First-principles data

Compound, Symmetry, Case, observed, Theory, Average volume per atom [Å3/atom]
HgTe, F-43m, -3% biaxial strain in the (001) plane, unstrained HgTe (F-43m): volume = 33.70 Å³/atom (diffraction), r²SCAN, 35